Computed values

Task: estimate the r²SCAN+rVV10 result for cesium tin fluoride (space group R3m).
Answer: E<sub>form</sub> -2.7 eV atom⁻¹

Task: estimate the r2SCAN meta-GGA result for the CaIr<sub>2</sub>Si<sub>2</sub> (001) surface (space group I4/mmm) (another termination).
Answer: work function 2.1 eV

Q: What does r2SCAN meta-GGA give for DyNi2BeSi (space group P4/nmm)?
A: The ρ is 7.58 g/cm³ and the electronic DOS g(E<sub>F</sub>) is 0.684 per eV per atom.

Task: estimate the r2SCAN meta-GGA result for KNaLi<sub>4</sub>O<sub>3</sub> (space group I4mm).
Answer: volume 11 Å3/atom

Task: estimate the VASP (PBEsol) result for GaSb–AlSb alloy (14% AlSb) doped with Zn to 10^19.3 cm⁻³, grown at 700 °C, anion share 0.9 and a hydrogen partial pressure of 10^−1 bar, with a post-growth anneal at 400 °C (remark: in holes, at the solubility limit).
Answer: log10 of the maximum achievable doping in cm⁻³ 20.77

Task: estimate the PBE with harmonic transition-state theory and trapping result for hydrogen dissolved in Mo alloyed with 50 ppm Ti at 141 °C under −1.5 GPa (remark: positive pressure is hydrostatic tension).
Answer: base-10 logarithm of the apparent diffusion coefficient D<sub>app</sub> in m² s⁻¹ -8.645 and base-10 logarithm of the permeability coefficient in mol/(m s Pa^½) -16.61

Task: estimate the the learned potential PET-MAD, at its own relaxed structure and not DFT's result for CaZn2Al20 (space group P4/nmm).
Answer: MLIP-relaxed volume 16.69 Å3/atom, ML-potential energy of formation for structures optimised with the same potential -0.031 eV atom⁻¹ and ΔE<sub>MLIP</sub> vs. competing phases (all phases MLIP-relaxed) 46 meV/atom

Task: estimate the r²SCAN+rVV10 result for MnBrCl (space group Pmmn).
Answer: ρ 3.42 g/cm³, energy above the lowest-energy combination of other phases 75 meV/atom and E<sub>coh</sub> 3.45 eV atom⁻¹

Task: estimate the RPBE result for the ThCuSi (0001) surface (space group P6<sub>3</sub>/mmc).
Answer: RPBE dissociative adsorption energy of CH<sub>4</sub> (adjacent fragments) -0.75 eV

Q: What does HSE06 hybrid DFT give for YWO<sub>4</sub>Cl (space group C2/m)?
A: The calculated E<sub>g</sub> (direct) is 4.90 eV.

Task: estimate the r2SCAN meta-GGA result for Dy<sub>5</sub>Pd<sub>2</sub>In (space group P2<sub>1</sub>2<sub>1</sub>2<sub>1</sub>) (remark: 4f moments left out).
Answer: magnetization M 0.0 μB per atom

Task: estimate the HSE with spin-orbit coupling, exact exchange interpolated by composition result for GaIn3As4 at +1.3% strain.
Answer: lowest X- or L-valley energy relative to the Γ conduction-band minimum 0.682 eV

Task: estimate the DFT (PBE) result for the Lu<sub>4</sub>YON<sub>4</sub> (110) surface (space group I4/m).
Answer: specific surface energy 1.6 J/m2

Task: estimate the r²SCAN+rVV10 result for the Ta<sub>7</sub>Mo<sub>2</sub>Pb (001) surface (space group P4/nmm).
Answer: work function 4.4 eV

Task: estimate the r²SCAN+rVV10 result for the (0001) surface of LuInS2 (space group R-3m).
Answer: specific surface energy 0.2 J/m2

Q: What does PET-MAD corrected by r²SCAN+U, by classical dynamics give for Ca<sub>2</sub>Ni<sub>3</sub>O<sub>8</sub> (space group C2/m) (remark: an upper limit)?
A: The log10 of the O tracer diffusion coefficient (or its upper bound) at 1200 K with 2% O vacancies, from MD with a DFT-corrected potential is -8.00 cm²/s and the log O-ion conductivity (or upper bound) at 1200 K with 2% O vacancies is -2.41 log₁₀ of S/cm.

Task: estimate the r2SCAN meta-GGA result for wurtzite CuI (space group P63mc).
Answer: G-modulus 16 GPa and tensile modulus 42 GPa

Task: estimate the r²SCAN+rVV10 result for sodium hexafluoroplumbate (space group P-31m).
Answer: largest principal effective mass of holes 26.7 m0, energy separation to the next band at the valence band maximum 0.00 eV, smallest splitting between the lowest and next conduction bands near the conduction band minimum 5.00 eV and minimum splitting between the top two valence bands near the VBM 0.00 eV

Q: What does r2SCAN meta-GGA give for KNa<sub>3</sub>Ba<sub>2</sub>O<sub>4</sub> (space group Cmme)?
A: The ρ is 4.09 g/cm³, the energy above the lowest-energy combination of other phases is 116 meV/atom and the E<sub>coh</sub> is 3.73 eV atom⁻¹.

Q: What does VASP (PBE, half hole) give for the NC–Si(μ-NH)Si–PH<sub>2</sub> dimer structure strained by −1%?
A: The Si 2p chemical shift for the right-hand atom is 0.68 eV.

Task: estimate the HSE (33% exact exchange) defect energies in mass action result for InP containing 10^16.5 Be atoms/cm³, grown at 1000 °C and anion richness 0.93 (0 = anion-poor, 1 = anion-rich) (remark: in holes, at the solubility limit).
Answer: log10 of the maximum achievable doping in cm⁻³ 17.02

Task: estimate the r2SCAN meta-GGA result for the RaNi<sub>12</sub>B<sub>6</sub> (110) surface (space group Cmcm) (spin-paired calculation).
Answer: work function 3.0 eV

In experiments on Sr2V2O7 (P41), the volume is 14.50 Å³/atom (diffraction).
Q: What does r2SCAN meta-GGA give for alpha-strontium pyrovanadate (space group P-1)?
A: The volume is 15 Å3/atom.

Q: What does r²SCAN+rVV10 give for Tl<sub>2</sub>Sb<sub>4</sub>O<sub>9</sub> (space group P3)?
A: The ρ is 6.31 g/cm³, the energy above the lowest-energy combination of other phases is 43 meV/atom and the E<sub>coh</sub> is 4.16 eV atom⁻¹.

Task: estimate the HSE06 hybrid DFT result for CsCaBi (space group P4/nmm).
Answer: calculated band-gap energy 1.6 eV

Task: estimate the r²SCAN+rVV10 result for KYSiSe<sub>4</sub> (space group P2<sub>1</sub>).
Answer: E<sub>form</sub> -1.4 eV atom⁻¹

Q: What does r²SCAN-D4 give for hafnium in a silica zeolite of chabazite topology with 0 germanium atoms?
A: The binding energy of H<sub>2</sub>O is 87.4 kJ mol⁻¹, the binding energy of CH<sub>3</sub>CN is 109 kJ mol⁻¹, the ρ is 1.79 g/cm³ and the pore limiting diameter is 3.5 Å.

Task: estimate the VASP (PBEsol) result for 775 °C-grown Si with 10^20.02/cm³ B doping.
Answer: log10 hole carrier concentration (cm-3) 20.02 and supersaturation Δμ 0.184 eV

Q: What does r2SCAN meta-GGA give for Bi2Si3O9 (space group P63/m)?
A: The self-trapping energy E<sub>ST</sub> of a hole is 0.31 eV and the position of the hole polaron level relative to the valence band edge is 1.60 eV.

Q: What does HSE06 hybrid DFT give for sodium hydroxide (space group Cmc2<sub>1</sub>)?
A: The calculated band-gap energy is 5.5 eV.

Q: What does r2SCAN meta-GGA give for the LiAlSiO<sub>4</sub> (121) surface (space group Imma)?
A: The specific surface energy is 1.6 J/m2.

In the lab, Li3N (P6/mmm) shows a volume of 11.36 Å³/atom (diffraction).
Task: estimate the r²SCAN+rVV10 result for β-lithium nitride.
Answer: volume 8 Å3/atom